1. monoclinic WSSe (Cm), two-dimensional crystal, thickness 1 layer: PBE+D3(BJ) theoretical band gap 1.8 eV [experiment: WSSe (P3m1): optical gap 1.84 eV (film, 1 layer, photoluminescence band centre)]
2. rhombohedral ordered CdSe$_{0.5}$Te$_{0.5}$ (R3m), (11$\bar{2}$0) facet, t$_{film}$ = 4.5 Å: GLLB-SC theoretical band gap 3.3 eV